Computed values

Within DFT (LDA), BaZnFeH6 [F-43m] is found to have an energy of formation of -0.21 eV/atom.
KLi2CuS2 [P-6m2] was studied in DFT-PBE, where its calculated band gap equals 0.00 eV.
Within PBE+D3(BJ), LiScS2 [P3m1] (+1% biaxial strain in the (0001) plane) is found to have a lattice constant a of 3.966 Å, a lattice constant c of 18.08 Å, a density of 2.347 g/cm³, a mean distance to the nearest neighbour of 2.398 Å, a shortest distance from Sc to its first shell of neighbours of 2.307 Å and a longest distance from Sc to its first shell of neighbours of 2.794 Å.
Within SevenNet-l3i5 (machine-learned potential), TiMoN [I41md] is found to have an elastic constant C44 of 73.47 GPa, a Poisson's ratio (Hill average) of 0.324, a longitudinal speed of sound in a polycrystal of 6.939 km/s, a transverse speed of sound in a polycrystal of 3.539 km/s and an elastic Debye temperature of 512.3 K.
Within MACE-MPA-0 (machine-learned potential), CoNi2Si6 [Immm] (under uniaxial strain of -1.5% in the [100] direction) is found to have an energy relative to the unstrained cell of 1.622 meV/atom and a uniaxial stress, positive in tension of -2.595 GPa.
Within DFT-PBEsol, Mo2AuGa [P4/mmm] is found to have a volume of 15.4 Å³/atom.
Within DFT-PBEsol, ordered Ge0.5Si0.5O2 [P21212] (+2.4% (100) biaxial strain, out-of-plane dimension fixed) is found to have an energy relative to the unstrained cell of 18.53 meV/atom and a mean in-plane stress, positive in tension of 14.49 GPa.
Within DFT-PBE, Lu2Mn3B2P4 [Cmmm] is found to have an energy of formation of -0.53 eV/atom.
stishovite (silicon(IV) oxide) (at 2.5 GPa) was studied in HSE06@PBE, where its calculated band gap equals 7.66 eV. As measured, SiO2 (P42/mnm) at ambient pressure has an optical gap of 8.75 eV (single crystal, 290 K, optical absorption threshold).
Within DFT (r2SCAN), InGa5SbAs5 [P3m1] (ε_biax = -1% in the (0001) plane) is found to have a volume of 24.3 Å³/atom.
In3Al2As2Sb3 [Imm2] was studied in PET-OMat-S (machine-learned potential), where its volume equals 31.1 Å³/atom.
Within DFT-PBEsol, zinc-blende GaN [F-43m] is found to have a mean electronic relative permittivity of 5.952, a long-wavelength refractive index (mean over directions) of 2.440 and a birefringence (extraordinary less ordinary index) of 0.000. Experiment gives it an electronic permittivity of 5.35 (zinc blende, single crystal, 300 K) and a refractive index of 2.3 (zinc blende, infrared).
ordered CuS0.5Se0.5 [P4mm] was studied in DFT (LDA), where its lowest optical phonon at the zone centre (negative if imaginary) equals 133.6 cm⁻¹.
calcium difluoride [Fm-3m] (under uniaxial strain of +0.5% in the [001] direction) was studied in PBE0@PBE, where its calculated band gap equals 9.96 eV. Experimentally, unstrained CaF2 (Fm-3m) has a band gap of 12.0 eV (298 K).
Within DFT-PBE, InCu7O4 [P2/m] is found to have a calculated smallest direct gap of 0.755 eV.
Within DFT-PBE, NiAs-type manganese monoantimonide [P63/mmc] (remark: not the ground state) is found to have a density of states within about 0.2 eV of the Fermi level of 0.980 states/eV per atom, a mean Fermi velocity of 3.583 10⁵ m/s, a largest spin moment on one atom of 3.116 μB, a Drude plasma energy (mean over directions) of 4.681 eV, a Drude plasma energy (in the basal plane) of 4.765 eV and a Drude plasma energy (along c) of 4.509 eV. Measurements on MnSb (P63/mmc) find an ordered moment of 3.3 μB (NiAs type, powder, for Mn, 293 K, magnetic form factor extrapolated to zero scattering vector, neutron diffraction).
Within DFT-PBE, Ga2B3N3P2 [Cm] is found to have a hole mass (harmonic mean over directions) of 0.366 m_e.
tungsten(VI) sulfide [Pm-3m] (ε_biax = -2.4% in the (111) plane) was studied in PET-OMAD-S (machine-learned potential) (remark: without LO-TO splitting), where its top optical phonon equals 430 cm-1.
bulk Janus 2H-MoSSe was studied in PBE+D3(BJ), where its calculated band gap equals 0.68 eV. As measured, MoSSe (Janus 1H monolayer, P3m1) has an optical gap of 1.75 eV (monolayer, 77 K, photoluminescence).
CdZn7Te8 [R3m] (+2% biaxial strain in the (0001) plane, other dimensions held) was studied in PBE+D4, where its hole mass (harmonic mean over directions) equals 0.253 m_e.
Ni4Cd3Ge3 [P2/m] (at 5 GPa) was studied in DFT-PBEsol, where its lattice constant a equals 5.044 Å, its lattice constant b equals 3.991 Å, its lattice constant c equals 7.338 Å, its density equals 8.881 g/cm³, its mean distance to the nearest neighbour equals 2.410 Å and its shortest distance from Cd to its first shell of neighbours equals 2.540 Å.
Within PET-OMat-S (machine-learned potential), Ba3ZrSn2O9 [P4/mmm] (at 4 GPa) is found to have a volume of 14.5 Å³/atom.
Within PET-OMat-S (machine-learned potential), TiZr2MoB8 [Pmmm] is found to have a shear modulus (Hill average) of 210.3 GPa, a Young's modulus (Hill average) of 492.3 GPa, a Poisson's ratio (Hill average) of 0.171, a longitudinal speed of sound in a polycrystal of 9.356 km/s, a transverse speed of sound in a polycrystal of 5.896 km/s and an elastic Debye temperature of 914.1 K.
Within DFT-PBEsol, SnGe [P3m1] (-2.4% biaxial strain in the (0001) plane) is found to have a density of states within about 0.2 eV of the Fermi level of 0.147 states/eV per atom, an energy relative to the unstrained cell of 11.15 meV/atom and a mean in-plane stress, positive in tension of -2.578 GPa.